Calculated properties

| Formula | Symmetry | System | Theory | Remark | net magnetization [μB/atom] | expt. |
|---|---|---|---|---|---|---|
| Mo3InO9 | No. 183 | uniaxially strained by +2.4% along [0001] | PBEsol | - | 0.06 | - |
| W3VS6Se2 | No. 156 | under 1 GPa | r²SCAN+D3(BJ)-ATM | - | 0.08 | - |
| Fe5PtCoNi3 | No. 99 | +0.8% equibiaxial strain in (001) | MGGAC | - | 1.91 | - |
| MnS | No. 119 | - | LDA (VWN) | - | 0.00 | - |
| PuPt2Si2 | P4/nmm | +1.5% biaxial strain in the (001) plane | LDA | not the ground state | 1.04 | - |
| ZrRuCo4 | F-43m | +2% biaxial strain in the (001) plane | r2SCAN | - | 1.26 | - |
| Hf5Ir4Co | P4/mmm | - | LDA | not the ground state | 0.00 | - |
| FeAlGe | No. 107 | - | HSE06 | - | 0.33 | - |
| Heusler Co2MnGa | - | - | AM05 | - | 1.02 | saturation moment per atom = 1.01 μB (cubic Heusler) |
| NpN | No. 186 | - | r²SCAN+SOC | - | 1.92 | NpN (NaCl type, Fm-3m): saturation moment per atom = 0.7 μB (extrapolated to 0 K) |
| CoPd5 | No. 155 | under 12 GPa | PBEsol+SOC | - | 0.63 | - |
| Fe4PtNi | No. 191 | +2% equibiaxial strain in (0001) | LDA | - | 1.48 | - |
| MgPt4Ni2Pd2 | No. 44 | - | PBEsol | - | 0.15 | - |
| ScWFe | No. 74 | - | PBEsol | - | 0.17 | - |
| Sm2Ir3PdSi4 | No. 115 | - | HSE06 | - | 1.05 | - |
| CoPt | P4/mmm | on the lattice of RuPt | PBEsol | - | 1.15 | unstrained CoPt (P4/mmm): net moment = 1.2 μB/atom |
| SrMnGa | No. 129 | - | PBEsol | - | 1.03 | - |
| Ti2WMn3 | No. 123 | - | LDA | - | 0.00 | - |
| Co2PdGeSi2 | P4/mmm | at 12 GPa | optB86b-vdW | - | 0.15 | - |
| MnNi3 | No. 139 | - | r2SCAN | - | 1.40 | MnNi3 (Cu3Au type, Pm-3m): saturation moment per atom = 1.1 μB (0 K, ordered state) |
| HfZrIr2Co2Tl2 | No. 115 | - | MGGAC | - | 0.28 | - |
| full-Heusler FeCo2Ga | - | - | WC | - | 1.25 | saturation moment per atom = 1.29 μB (at 4.2 or 5 K) |
| IrCo3Ni | Imm2 | +2% biaxial strain in the (010) plane, other dimensions held | PBEsol | - | 0.00 | - |
| La2Fe17 | R-3m | - | LDA | - | 1.29 | - |